First-principles data

Crystal  Space group  System  Theory  Remark  Result  experiment
triclinic Ir6Pt4NiPd  P-1, triclinic  -  vdW-DF2  -  mean density of states in a window of roughly ±0.4 eV centred on E_F 1.320 states/eV per atom  -
orthorhombic YbCeSe3  Cmcm, orthorhombic  -  DFT (LDA)  -  mean density of states in a window of roughly ±0.2 eV centred on E_F 2.322 states/eV per atom  -
monoclinic Bi2InSe4I  C2/m, monoclinic  neutral I self-interstitial, supercell size: 24 atoms, reference: pure elements  DFT-HSE06  doubtful: it includes the strain energy of another functional's geometry  energy of formation 1.93 eV  -
tetragonal HfZrCN (100)  I-4m2, tetragonal  4.6 Å thick film  PET-OMat-S (machine-learned potential)  -  surface energy γ 1.45 J/m2  -
Sc5GeTe4  I4/m  (100) surface, 9.1 Å film  HSE12s+SOC  -  calculated energy gap 0.00 eV  -
monoclinic Ag2SiS3  Cc, monoclinic  Zn dopant on an Ag site (site 1 of 2), sublattice concentration 1/12  HSE12  -  calculated widest band gap in the vicinity of the Fermi level 1.216 eV; calculated electronic gap between occupied and empty levels 1.030 eV; total magnetization of the cell 0.999 μ_B; maximum local spin moment 0.226 μ_B  -
monoclinic Ge2Si  P2_1, monoclinic  neutral Si-site vacancy (site 1 of 2), 24 atoms/cell  MS2  -  calculated electronic gap between occupied and empty levels 0.000 eV  -
BaNiSnGe2  I4mm  (100) surface, 6.9 Å film  DFT-r2SCAN  -  work function 3.50 eV  -
rhombohedral InGa5Sb6  R3, rhombohedral  neutral In-on-Ga antisite defect (site 2 of 3), 24 atoms/cell  DFT-r2SCAN  -  average outward breathing displacement of the defect's nearest neighbours 0.130 Å; maximum atomic displacement in the host lattice 0.132 Å  -
monoclinic CoSi (001)  P2_1/c, monoclinic  9.0 Å thick film  DFT-PBEsol  -  calculated energy gap 0.00 eV  -
ZnBi2F12  -  neutral Bi-site vacancy in a sheet, 30 atoms/cell  DFT-PBEsol  -  total magnetization of the cell 1 μ_B; maximum local spin moment 0.552 μ_B  -
AgZn2AlO4  Fmm2  -  MACE-MPA-0 (machine-learned potential)  -  atomic volume 12.7 A^3/atom  -
WC-type WN  -  -  vdW-DF-cx  -  mean density of states in a window of roughly ±0.4 eV centred on E_F 0.515 states/eV per atom  -
monoclinic Pb4SnS5  C2/m, monoclinic  neutral S self-interstitial, supercell size: 30 atoms, reference: pure elements  r2SCAN+rVV10  -  energy of formation 1.16 eV  -
HfAuAg  I4mm  -  vdW-DF3-opt2  -  mean density of states in a window of roughly ±0.4 eV centred on E_F 0.484 states/eV per atom  -
tetragonal HfZrO4  I4_1/a, tetragonal  neutral Hf-site vacancy, supercell size: 24 atoms, reference: pure elements  MACE-MPA-0 (machine-learned potential)  -  energy of formation 15.89 eV  -
tetragonal BaRhIrSn2  P4/nmm, tetragonal  neutral Sn-on-Rh antisite defect, supercell size: 30 atoms, reference: pure elements  DFT-r2SCAN  -  energy of formation 1.12 eV  -
tetragonal HfAsP (100)  P4/nmm, tetragonal  7.2 Å thick film  DFT-PBEsol  -  work function 4.39 eV  -
orthorhombic In2HfO5 (001)  Cmcm, orthorhombic  16.1 Å thick film  DFT-HSE06  -  electron affinity χ 3.20 eV  -
rhombohedral Sb2SSe2  R-3m, rhombohedral  2D sheet, 1L  r2SCAN+D4  -  electron affinity χ 4.78 eV  -
orthorhombic MgCu2SiS2Se2 (110)  Fmm2, orthorhombic  8.3 Å thick film  DFT-HSE06  -  electron affinity χ 4.26 eV  -
rhombohedral CdZn3S2Te2  R3m, rhombohedral  Al dopant on a Zn site (next to 1 S and 3 Te), sublattice concentration 1/12  DFT (LDA)  -  calculated electronic gap between occupied and empty levels 0.000 eV  -
orthorhombic SrB4O7  Pmn2_1, orthorhombic  N dopant on an O site (site 3 of 4), sublattice concentration 1/28  r2SCAN+D3(BJ)-ATM  -  calculated widest band gap in the vicinity of the Fermi level 5.353 eV; calculated electronic gap between occupied and empty levels 1.837 eV  undoped SrB4O7 (orthorhombic Pmn21): optical gap = 10.33 eV (optical absorption edge)
NiTi  Pnma  (100) surface, 10.2 Å film  HSEsol  -  work function 3.16 eV  -